Computed values

Crystal; Symmetry; Case; Theory; Calculated minimum direct band gap [eV]; measured
NaCa2LaTi4O12; P-42m, tetragonal; +1.6% biaxial (100) strain at constant perpendicular cell length; PBE; 1.852; -
SiGe; Ama2, orthorhombic; -1.6% strain applied along the [100] axis; r2SCAN; 0.525; -
CsAgO; I4/mmm, tetragonal; at 4 GPa; r2SCAN+rVV10; 1.501; -
CdSnO3; R32, rhombohedral; at 5 GPa; PBEsol; 0.757; CdSnO3 (Pnma) at ambient pressure: optical gap = 3.0 eV (at an unstated temperature)
Pd2TeSeS2; Pc; +3.6% uniaxial strain along [001], other dimensions held; HSE06; 1.825; -
Ge2SSe; -; isolated sheet; HSE06; 1.517; -
β-Sn3N4; -; uniaxial strain ∥ [0001]: +2%, transverse dimensions constant; LAK; 0.707; unstrained Sn3N4 (Fd-3m): band gap = 1.6 eV (powder, soft X-ray absorption and emission spectroscopy)
Sn2OS; P-4m2, tetragonal; -; HSE06@PBE; 1.006; -